{"formula": "B1 rubidium fluoride", "xc": "DFT-PBEsol", "bulk modulus [GPa]": 30, "observed": "bulk modulus = 27.3 GPa (298 K)"}
{"formula": "2H-tin(IV) sulfide", "case": "-0.5% (0001) biaxial strain", "xc": "PBE+D3(BJ)", "elastic constant C13 [GPa]": 13.67, "elastic constant C33 [GPa]": 30.49, "elastic constant C44 [GPa]": 10.76, "Poisson's ratio (Hill average)": 0.237, "observed": "unstrained SnS2 (2H (also labelled 1T), trigonal berndtite, P-3m1): C33 = 39 GPa (single crystal, 295 K, rho*v_L^2 from time-domain Brillouin scattering velocity)"}
{"formula": "AlB2-type TaB2", "sg": "P6/mmm", "case": "at 9 GPa", "xc": "DFT-PBEsol", "density of states within about 0.2 eV of the Fermi level [states/eV per atom]": 0.320, "mean Fermi velocity [10⁵ m/s]": 9.107, "shear modulus (Hill average) [GPa]": 235.2, "Young's modulus (Hill average) [GPa]": 578.2, "elastic constant C11 [GPa]": 692.8, "elastic constant C12 [GPa]": 161.6, "observed": "TaB2 (P6/mmm) at ambient pressure: shear modulus = 228 GPa (powder), Young's modulus = 550 GPa"}
{"formula": "tetragonal B2NAs", "sg": "No. 115", "case": "uniaxial strain ∥ [110]: +3%, transverse dimensions constant", "xc": "DFT-r2SCAN", "mean distance to the nearest neighbour [Å]": 1.804, "shortest distance from As to its first shell of neighbours [Å]": 1.989, "longest distance from As to its first shell of neighbours [Å]": 1.989}
{"formula": "beta-cristobalite SiO2", "sg": "I-42d", "case": "-2% uniaxial strain along [001]", "xc": "DFT-r2SCAN", "hole mass (harmonic mean over directions) [m_e]": 3.144}
{"formula": "diamond-cubic germanium", "case": "P = 4.5 GPa", "xc": "DFT-PBEsol", "remark": "without LO-TO splitting", "highest zone-center phonon frequency [cm⁻¹]": 306, "observed": "Ge (diamond type, Fd-3m) at ambient pressure: highest zone-centre phonon = 301 cm⁻¹ (Raman scattering)"}
{"formula": "hexagonal nickel(II) selenide", "sg": "No. 194", "case": "at the lattice parameters of NiS", "xc": "DFT-PBEsol", "remark": "doubtful", "mean Fermi velocity [10⁵ m/s]": 4.695}
{"formula": "tetragonal NiPtCu2", "sg": "No. 139", "xc": "DFT-PBEsol", "bulk modulus [GPa]": 213}
{"formula": "trigonal BeZnS2", "sg": "No. 156", "case": "-1.5% (0001) biaxial strain", "xc": "PBEsol on HSE06 bands + spin-orbit coupling", "electron mobility at 300 K (mean over directions) [cm²/(V s)]": 86.24, "electron mobility at 300 K (in the strained plane, on average) [cm²/(V s)]": 88.63, "electron mobility at 300 K (normal to the strained plane) [cm²/(V s)]": 81.46, "hole mobility at 300 K (mean over directions) [cm²/(V s)]": 58.50, "hole mobility at 300 K (in the strained plane, on average) [cm²/(V s)]": 68.59, "hole mobility at 300 K (normal to the strained plane) [cm²/(V s)]": 38.33}
{"formula": "body-centered cubic lithium metal", "case": "body-centred cubic before optimization", "xc": "PET-OMat-S (machine-learned potential)", "volume [Å³ per atom]": 20.2, "observed": "volume = 21.61 Å³/atom (293 K, diffraction)"}
{"formula": "tetragonal SnZnS2", "sg": "No. 115", "xc": "SCAN", "theoretical smallest direct gap [eV]": 1.336}
{"formula": "SrAg2Si2", "sg": "I4/mmm", "xc": "PET-OMAD-S (machine-learned potential)", "shear modulus (Hill average) [GPa]": 44.44, "Young's modulus (Hill average) [GPa]": 112.0, "elastic constant C11 [GPa]": 135.3, "elastic constant C12 [GPa]": 28.33, "elastic constant C13 [GPa]": 60.85, "elastic constant C33 [GPa]": 133.7}
{"formula": "rock-salt SrS", "sg": "Fm-3m", "case": "+1.5% shear strain between [001] and [110]", "xc": "DFT-PBEsol", "Poisson's ratio (Hill average)": 0.233, "longitudinal speed of sound in a polycrystal [km/s]": 5.157, "transverse speed of sound in a polycrystal [km/s]": 3.042, "elastic Debye temperature [K]": 336.3}
{"formula": "C15 LuNi2", "xc": "PET-OMAD-S (machine-learned potential)", "volume [Å³ per atom]": 14.2, "observed": "volume = 14.81 Å³/atom (diffraction)"}
{"formula": "tetragonal dihafnium silicide", "sg": "No. 140", "case": "at the lattice parameters of Hf2Ga", "xc": "DFT (LDA)", "density of states within about 0.2 eV of the Fermi level [states/eV per atom]": 0.440}
{"formula": "rhombohedral GaAlO3", "sg": "No. 160", "xc": "PET-OMat-S+D3(BJ) (machine-learned potential)", "mean lattice thermal conductivity at 300 K [W/(m K)]": 8.310, "lattice thermal conductivity across the c axis at 300 K [W/(m K)]": 10.49, "lattice thermal conductivity along the c axis at 300 K [W/(m K)]": 3.951, "mean lattice thermal conductivity at 300 K with a single isotope of each element [W/(m K)]": 8.342}
{"formula": "L12 TiPd3", "case": "uniaxially strained by +0.8% along [001]", "xc": "SevenNet-0 (machine-learned potential)", "energy relative to the unstrained cell [meV/atom]": 0.300, "uniaxial stress, positive in tension [GPa]": 0.795}
{"formula": "CrC2", "sg": "P6222", "xc": "DFT-r2SCAN", "density of states within about 0.2 eV of the Fermi level [states/eV per atom]": 0.493}
{"formula": "Hf2TiN3", "sg": "P-3m1", "case": "on the lattice of Hf2TiC3", "xc": "DFT-PBE", "density of states within about 0.2 eV of the Fermi level [states/eV per atom]": 0.361}
{"formula": "B2 MgLa", "sg": "No. 221", "xc": "DFT-PBEsol", "density [g/cm³]": 4.539, "mean distance to the nearest neighbour [Å]": 3.385, "lattice constant a [Å]": 3.909, "mean distance from the La site to its 8 nearest neighbours [Å]": 3.385, "observed": "a = 3.963 Å (CsCl type)"}
{"formula": "tetragonal Ru3Ag", "sg": "No. 123", "xc": "DFT-PBEsol", "bulk modulus [GPa]": 250}
{"formula": "tetragonal GaAlSb2", "sg": "No. 115", "case": "-1.2% (001) biaxial strain", "xc": "HSE06@PBE", "theoretical band gap [eV]": 0.97}
{"formula": "rhombohedral NaTaAs2", "sg": "No. 166", "xc": "DFT-PBEsol", "remark": "doubtful: it relaxed to a cell whose proportions differ from the given one's by over 8%", "formation energy [eV per atom]": -0.39}
{"formula": "B2 ScRu", "sg": "No. 221", "xc": "DFT-r2SCAN", "elastic Debye temperature [K]": 362.1}